We ran rVV10 on BiTeBr (space group P63mc) (in the BiTeCl lattice) and found that its min. optical phonon freq. at Γ (imag. as negative) is 27.53 cm⁻¹.
When wurtzite MnN (biaxially strained by +1% in the (0001) plane) is calculated with PBEsol, the density of states N(E) averaged over approximately EF ± 0.2 eV is 0.797 states/eV per atom, the mean carrier speed at the Fermi energy is 2.865 10⁵ m/s, the spin polarization P close to the Fermi level is -45.09 %, the highest spin moment of any atom is 1.241 μ_B, the energy difference ΔE with respect to the unstrained lattice is 1.445 meV per atom and the half-trace of the in-plane stress tensor (compression negative) is 2.410 GPa. Measurements on unstrained MnN (theta-MnN, tetragonally distorted NaCl type, I4/mmm) find an ordered moment of 3.3 μB (for Mn, 300 K, neutron powder diffraction).
We ran HSEsol on ScAuNa2F6 (space group Fm-3m) and found that its calculated Eg (direct) is 2.866 eV.
We ran HSE06 on delafossite InCuO2 (space group R-3m) and found that its calculated band gap Eg is 1.50 eV.
When Na3LiBr4 (space group P-43m) is calculated with HSE06@PBE, the calculated band gap Eg is 5.42 eV.
We ran PBEsol on LaRe3Si2 (space group P6/mmm) (+3% biaxial strain in the (0001) plane) and found that its volume is 17.6 Å^3/atom.
We ran r²SCAN on LaPt3Ga2 (space group P6/mmm) and found that its a-axis length is 5.636 angstrom, its length of lattice vector c is 3.992 angstrom, its mass density is 13.06 g/cc, its avg. NN distance rNN is 2.688 angstrom, its shortest center-to-vertex distance in the Pt coordination polyhedron is 2.575 angstrom and its longest Pt bond length in the first coordination shell is 2.818 angstrom.
When orthorhombic SnSrO3 (space group Pnma) is calculated with PBE, the average electron effective mass is 0.40 m₀.